With BEEF-vdW, we obtain for EuF₂ (space group Fm3̄m, #225) (remark: without LO-TO splitting) a highest zone-center phonon of 262 cm⁻¹.
When LiClO4 (Pnma) is measured, a = 8.657, b = 6.913, c = 4.832 Å (diffraction, on the paper's own axes). Calculations on LiClO₄ (space group Pnma, #62) with optB88-vdW yield a lattice constant a of 8.702 Å, a lattice constant b of 6.756 Å and a lattice constant c of 4.817 Å.
With PET-OMATPES (a learned potential that was trained on r2SCAN), at its own relaxed structure and not DFT's, we obtain for Rh₂VSn (space group I4/mmm, #139) a formation energy of -0.5 eV per atom.
Measurements on NiI2 (R-3m) find a = 3.892 Å (CdCl2 type). With RPBE, we obtain for CdCl2-type NiI2 (space group R-3m) a lattice constant a of 4.036 Å and a lattice constant c of 25.526 Å.
In experiments on HgIn2Te4 (I-4), the band gap is 0.86 eV. With B3LYP, we obtain for defect chalcopyrite HgIn₂Te₄ (space group I4̄, #82) a calculated least direct gap of 1.42 eV.
As measured, CuFeO2 (R-3m) has a formation enthalpy of -512.9 kJ/mol (298 K). Calculations on delafossite CuFeO₂ (space group R3̄m, #166) with BLYP yield a formation energy of -1.0 eV per atom.
With PBEsol, we obtain for cubic GaMo₄S₈ a formation energy of -0.9 eV per atom.
Measurements on Ag2CrO4 (Pnma) find a volume of 13.99 Å³/atom (diffraction). Calculations on Ag₂CrO₄ (space group Pnma, #62) with revPBE (remark: it relaxed far from the starting structure) yield a volume of 24 Å³ per atom.
With r2SCAN+rVV10, we obtain for xenotime YPO4 (space group I41/amd) (remark: the highest of several in any direction) a LO phonon at Γ of 1189 cm⁻¹.
With HSE06, we obtain for LaRh (space group Cmcm, #63) a lattice constant a of 3.968 Å, a lattice constant b of 11.344 Å and a lattice constant c of 4.181 Å.
When CoPt3 (Pm-3m) is measured, a = 3.831 Å (ordered Cu3Au type). With revPBE+D3, we obtain for CoPt₃ (space group Pm3̄m, #221) a lattice constant a of 3.826 Å.
Experimentally, VCl2 (P-3m1) has a = 3.601, c = 5.835 Å (CdI2 type). With vdW-DF-cx, we obtain for CdI2-type VCl₂ (space group P3̄m1, #164) a lattice constant a of 3.443 Å and a lattice constant c of 5.970 Å.
Calculations on Mn₃O₄ (space group I4₁/amd, #141) with vdW-DF3-opt2 yield an elastic constant C33 of 150 GPa, an elastic constant C44 of 42.6 GPa and an elastic constant C66 of 26.0 GPa.
With vdW-DF-cx, we obtain for gillespite (BaFeSi₄O₁₀) a spin moment of Fe of 3.32 μB.
In the lab, SrF2 (Fm-3m) shows a refractive index of 1.44. Calculations on cubic SrF₂ (space group Fm3̄m, #225) with revPBE (remark: of the electrons alone, at long wavelengths) yield a refractive index of 1.47 and a birefringence of 0.000.
As measured, MgCr2O4 (Cmcm) has a bulk modulus of 185.4 GPa (with its pressure derivative fixed at 4, by x-ray diffraction under pressure). With r2SCAN+rVV10, we obtain for CaTi2O4-type MgCr₂O₄ a bulk modulus of 210 GPa.
In experiments on AlOCl (Pmmn), the volume is 16.71 Å³/atom (diffraction). With optB88-vdW, we obtain for AlOCl (space group Pmmn) a volume of 15 Å³ per atom.
Experimentally, FeSi (P213) has a highest zone-centre phonon of 466 cm⁻¹ (cubic, single crystal, 20 K, infrared reflectivity with Kramers-Kronig analysis). With PET-OMat, harmonic, on a structure that the potential relaxed and DFT didn't, we obtain for naquite (FeSi) (remark: without LO-TO splitting) a highest zone-center phonon of 467 cm⁻¹.
Experiment gives SrS (Fm-3m) a = 6.02 Å (298 K). Calculations on rock-salt SrS (space group Fm3̄m, #225) with r2SCAN+D3 yield a lattice constant a of 6.010 Å.
As measured, Na2Ga2GeS6 (Fdd2) has a band gap of 3.1 eV. Calculations on Na₂Ga₂GeS₆ (space group Fdd2, #43) with HSEsol yield a calculated band gap of 3.9 eV.
In experiments on LaPO4 (P21/c), the volume is 12.79 Å³/atom (diffraction). With optB86b-vdW, we obtain for monazite LaPO₄ a volume of 13 Å³ per atom.
As measured, ZrSe2 (P-3m1) has a = 3.76, c = 6.15 Å (C6 (CdI2 type), 298 K, Zr-rich, Zr excess 0.05 to 0.08). Calculations on CdI2-type ZrSe₂ with LAK yield a lattice constant a of 3.862 Å and a lattice constant c of 6.422 Å.
As measured, NaSb (P21/c) has a volume of 29.80 Å³/atom (diffraction). Calculations on NaSb (space group P2₁/c, #14) with SCAN yield a volume of 29 Å³ per atom.
Experiment gives MnCO3 (R-3c) a volume of 10.28 Å³/atom (diffraction). Calculations on rhodochrosite (MnCO₃) with PET-OMATPES (a learned potential that was trained on r2SCAN), at its own relaxed structure and not DFT's yield a volume of 10 Å³ per atom.